formula  space group  system  functional  mean atomic volume [Å³/atom]  expt.
Li32Ta31VO64  P-6m2  -  DFT-r2SCAN  9.4  -
intermetallic HfZr₂Bi₃  Cmcm, #63  -  DFT-r2SCAN  25.1  -
Zr₆AlN (zirconium aluminum nitride)  R3̄, #148  -  DFT-r2SCAN  20.0  -
Pm₂MgSe₄ (promethium magnesium selenide)  Fd3̄m, #227  -  r2SCAN+rVV10  29.4  -
ZrAsS  P4/nmm  -  r2SCAN+rVV10  18.2  -
YMoN₂ (yttrium molybdenum nitride)  C2/m, #12  -  DFT-r2SCAN  11.8  -
HgInAsTe  R3m, #160  -  r2SCAN+rVV10  31.2  -
Li₄V₅O₁₀ (lithium vanadium oxide)  P1, #1  -  r2SCAN+U  9.4  -
A15 Mo3Si  Pm-3n  -  DFT-r2SCAN  14.6  volume 14.58 Å³/atom (diffraction)
EuGaSn  P63/mmc  -  DFT-r2SCAN  26.8  volume 26.69 Å³/atom (292 K, diffraction)
intermetallic Tm₃RuZn₂  P3̄m1, #164  -  DFT-r2SCAN  20.1  -
Zr₃₀PO₁₂N₃₀  P1, #1  spin polarisation off  DFT-r2SCAN  12.0  -